Simulation summary

| Crystal | Symmetry | System | Method | Remark | Result | experiment |
|---|---|---|---|---|---|---|
| Ca3Mg2Cu2As4 | P-3m1 | - | PBEsol | doubtful: the gap is so narrow that the bands may be inverted | hole mass (harmonic mean over directions) 0.122 m_e | - |
| rhombohedral VSeS | R3̄m | using the TaSeS cell parameters | LDA | - | net magnetic moment 0.3 μB/atom | - |
| double perovskite tricalcium tungstate | - | -1.2% strain applied along the [100] axis | PBEsol | - | volume 13 Å³/atom | unstrained Ca3WO6 (P21/c): volume 12.91 Å³/atom (diffraction) |
| hexagonal carbon dioxide | P6₃22 | - | PET-OMat-S (machine-learned potential) | - | volume 9 Å³/atom | CO2 (Pa-3): volume 14.82 Å³/atom (150 K, diffraction) |
| triclinic Mg₂SiGeP₂As₂ | P1 | ordering with P1 symmetry, 58% of pairs unlike | PBEsol | doubtful | mean electron effective mass 0.55 m_e | - |
| monoclinic Ga₂SSeTe | Cm | - | LDA | - | formation energy -0.5 eV/atom | - |
| VNiSi | P-62m | - | PBEsol | not the ground state | bulk modulus 211 GPa | - |
| palmierite-type Ba₃Nb₂O₈ | - | at p = 1.5 GPa | HSE06 | - | calculated smallest direct gap 6.330 eV | - |
| hexagonal Hf-Zr-Cu-Ga compound HfZrCu₂Ga₂ | P6̄m2 | - | r2SCAN | - | volume 16 Å³/atom | - |
| rock-salt indium(III) arsenide | - | at p = 2 GPa | r2SCAN | - | volume 22 Å³/atom | InAs (F-43m) at ambient pressure: volume 27.79 Å³/atom (diffraction) |
| orthorhombic GaAlB₂As₄ | Amm2 | - | TPSSh | - | calculated band gap 1.2 eV | - |
| CuV2O6 | P-1 | +2% uniaxial strain along [001] | PBEsol | doubtful | hole mass (harmonic mean over directions) 3.909 m_e | - |
| tetragonal Sc₂TeS | P4/mmm | - | PBEsol | - | density of states within about 0.2 eV of the Fermi level 0.640 states/eV per atom; mean Fermi velocity 5.764 10⁵ m/s; shear modulus (Hill average) 37.68 GPa; Young's modulus (Hill average) 98.25 GPa; elastic constant C11 135.0 GPa; elastic constant C12 92.78 GPa | - |
| MoRu5 | Cmmm | +2% biaxial strain in the (001) plane | r²SCAN+rVV10 | - | density of states within about 0.2 eV of the Fermi level 1.050 states/eV per atom | - |
| NpGe3 | P4/mmm | - | BEEF-vdW | - | density of states within about 0.4 eV of the Fermi level 1.366 states/eV per atom; largest spin moment on one atom 3.585 μB | - |
| rhombohedral Y-Cu-Zn-Ga compound Y₄Cu₂ZnGa | R3̄m | - | r2SCAN | - | volume 22 Å³/atom | - |